PBEsol run on Pb3ZrSn2O9 [P4mm], on the lattice of Pb3ZrTi2O9 finished: average electron effective mass = 0.43 m_0
vdW-DF-cx run on C14 ZrMn2 [P63/mmc], spins ferromagnetic finished: net spin moment = 0.33 μB per atom
LDA run on CuAu-ordered AgInSe2 [P-4m2] finished: lowest ω_opt(Γ) (< 0 if imaginary) = 32.48 cm-1
PBEsol run on Hf2Nb2Mo2C5 [Cm, monoclinic], (001) biaxial strain, ε = +0.8% finished: volume per atom = 12.1 Å^3/atom
PBE0 run on HfZr2TiO8 [P2/m], +1% biaxial strain in the (001) plane finished: theoretical band gap E_g = 4.68 eV
r2SCAN run on BaCaNb2O6 [P4/mmm] finished: unit-cell parameter a = 4.052 Å, c = 8.074 Å, ρ = 5.752 g/cm3, average nearest-neighbour interatomic distance = 2.175 Å, minimum first-shell coordination distance d_min of O = 1.971 Å, distance from O to its farthest first-shell neighbor = 2.066 Å
PBEsol run on In2Ga5N7 [I-4m2] finished: harmonic average of the effective mass of holes over crystal directions = 0.250 m_0
PBEsol run on perovskite SrFeO3, alternating spin-up and spin-down (110) planes finished: theoretical band gap E_g = 0.00 eV [lab value: SrFeO3 (Pm-3m): band gap = 0.0 eV (film, ellipsometry)]
PBE run on In2AlP2Sb [I-4m2], +1.5% biaxial strain in the (001) plane, other dimensions held (remark: doubtful: the gap is so narrow that the bands may be crossed or inverted) finished: theoretical band gap E_g = 0.14 eV
LDA run on ordered W0.5Mo0.5S0.25Se1.75 [Pm, monoclinic] finished: theoretical band gap E_g = 0.68 eV
PBE run on ordered MnS0.5Se0.5 [P-6m2, hexagonal] finished: mean Fermi speed = 2.991 10⁵ m/s, maximum site-projected spin moment = 3.726 μB
GW (G0W0 from PBE) run on In2GaAlS6 [P-6m2] finished: theoretical band gap E_g = 0.90 eV
LDA run on Hg2AsCl [R3m] finished: DOS near E_F (about ±0.2 eV) = 0.174 states/eV per atom, G_H = 5.09 GPa, aggregate Young's modulus Y (VRH) = 14.64 GPa, single-crystal elastic constant C11 = 65.51 GPa, single-crystal elastic constant C12 = 55.26 GPa, single-crystal elastic constant C13 = 20.54 GPa
PBE run on ordered Mo0.5W0.5STe [P-6m2, hexagonal] finished: theoretical band gap E_g = 0.00 eV
AM05 run on ordered Ta0.5Nb0.5SSe, nanosheet, biaxial strain ε_∥ = +1.6% finished: DOS near E_F (about ±0.2 eV) = 0.536 states/eV per atom, strain energy = 5.267 meV per atom, average in-plane stress (tensile positive) = 1.604 N/m
r2SCAN run on ordered Hf0.5Ti0.5O2 [Pmmm, orthorhombic], -3.6% [100] uniaxial strain finished: theoretical band gap E_g = 2.33 eV [lab value: Hf0.5Ti0.5O2 (orthorhombic, Pbcn): optical gap = 3.42 eV (film, annealed, indirect allowed transition, XPS Hf:Ti 0.38:0.62, optical absorption)]
CHGNet 0.3.0 (machine-learned potential) run on ordered Ge0.125Si0.875C [P3m1, trigonal], strained +1.5% in shear between [1-100] and [0001] finished: strain energy = 0.318 meV per atom, stress in shear = 0.632 GPa
PBE run on Re2MoO9 [Cmmm, orthorhombic], in the W2MoO9 lattice finished: theoretical band gap E_g = 0.00 eV
PBE run on TaBiS5 [Pm, monoclinic] finished: heat of formation = -0.28 eV/atom
PBE run on fluorite-type CoSi2 [Fm-3m] finished: ρ = 4.969 g/cm3, average nearest-neighbour interatomic distance = 2.320 Å, unit-cell parameter a = 5.358 Å, ⟨d_NN⟩ (Co site, 8-fold coordination) = 2.320 Å [lab value: density = 4.9 g/cm³ (300 K), a = 5.367 Å (CaF2 type (C1), X-ray diffraction)]
LDA run on KMnH3 [Pm-3m, cubic] finished: lowest ω_opt(Γ) (< 0 if imaginary) = 201.9 cm-1
PBEsol run on MgZrRuIn [F-43m, cubic] finished: DOS near E_F (about ±0.2 eV) = 0.692 states/eV per atom, mean Fermi speed = 3.846 10⁵ m/s
PET-OMAD-S (machine-learned potential) run on CuPt-ordered In0.5Ga0.5P, biaxially strained by +2% in the (0001) plane, cell otherwise fixed finished: lowest ω_opt(Γ) (< 0 if imaginary) = 62.80 cm-1
HSE06 run on ScAl3O6 [R3, rhombohedral] finished: theoretical band gap E_g = 7.18 eV